According to HSE06, Sc4CSeS2 [P-1] (+2.4% biaxial strain in the (001) plane) has a cell volume per atom of 17.5 Å3/atom. At the HSE06+D3(BJ) level, C12H32N2Se9 [C2, monoclinic] shows a cell volume per atom of 12.6 Å3/atom. At the PET-MAD-S 1.6 (machine-learned potential) level, Sn6CuTe2 [P-62m, hexagonal] shows a cell volume per atom of 27.4 Å3/atom. According to rSCAN, B5PAs2Sb2 [I-4m2, tetragonal] has a cell volume per atom of 14.9 Å3/atom. At the PET-OMat-S (machine-learned potential) level, Na2InAlTe4 [I-4, tetragonal] (remark: doubtful: it relaxed to a cell whose proportions differ from the given one's by over 8%) shows a cell volume per atom of 37.4 Å3/atom. According to PBEsol, TiPt8 [I4/mmm, tetragonal] has a cell volume per atom of 14.9 Å3/atom. Experimentally, TiPt8 (I4/mmm) has a volume of 14.96 Å³/atom (diffraction). At the PBEsol level, Lu2Ni3MnGe4 [P-4m2, tetragonal] shows a cell volume per atom of 15.2 Å3/atom. At the SOGGA level, CrB-type TaB (+0.5% (001) biaxial strain) shows a cell volume per atom of 11.1 Å3/atom. Experiment gives unstrained TaB (Cmcm) a volume of 11.21 Å³/atom (diffraction). According to PBEsol, Ba3Y4O9 [R3, rhombohedral] (-2% (10-10) biaxial strain) has a cell volume per atom of 16.3 Å3/atom. At the r2SCAN+D3(BJ) level, C5H8N4O4 [Cc, monoclinic] (2 GPa) shows a cell volume per atom of 8.3 Å3/atom. When C5H8N4O4 (Cc) at ambient pressure is measured, the volume is 9.37 Å³/atom (100 K, diffraction). At the r2SCAN level, Ge7Si6C [R3m] (at 4 GPa) shows a cell volume per atom of 19.1 Å3/atom. According to SevenNet-l3i5 (machine-learned potential), FeIr3 [I4/mmm, tetragonal] has a cell volume per atom of 13.7 Å3/atom. At the N12 level, CaZrO3 [R-3c] shows a cell volume per atom of 12.8 Å3/atom. Experiment gives CaZrO3 (Pm-3m) a volume of 12.99 Å³/atom (diffraction). At the PET-MAD-S 1.6 (machine-learned potential) level, PaRu2In [Fm-3m, cubic] shows a cell volume per atom of 18.1 Å3/atom. According to r2SCAN, HfTa2CrC4 [C2/m] has a cell volume per atom of 11.1 Å3/atom. According to r2SCAN+D3(BJ), HfTiSe2Te2 [Cm] has a cell volume per atom of 26.5 Å3/atom. At the r2SCAN+D3(BJ) level, CaAt2 [P-3m1, trigonal] shows a cell volume per atom of 43.6 Å3/atom. According to GAM, Nb2MoPt [P4/mmm] has a cell volume per atom of 16.9 Å3/atom. According to PET-MAD-S 1.6 (machine-learned potential), TiGeSe [P4/nmm, tetragonal] has a cell volume per atom of 17.1 Å3/atom. At the r2SCAN level, In5P2Bi2Sb [C2] (-0.75% biaxial strain in the (001) plane) shows a cell volume per atom of 31.9 Å3/atom. According to PBEsol, Ti2Ru2In [P4/mbm, tetragonal] has a cell volume per atom of 15.9 Å3/atom. At the PBEsol level, rock salt InAs shows a cell volume per atom of 22.6 Å3/atom. Experimentally, InAs (F-43m) has a volume of 27.79 Å³/atom (diffraction). At the r2SCAN+D3(BJ) level, W3ZrS7Te [P3m1] (+1.6% biaxial strain in the (0001) plane) shows a cell volume per atom of 20.3 Å3/atom. At the rVV10 level, C3HClTe3 [P21/c, monoclinic] (6 GPa) shows a cell volume per atom of 18.8 Å3/atom.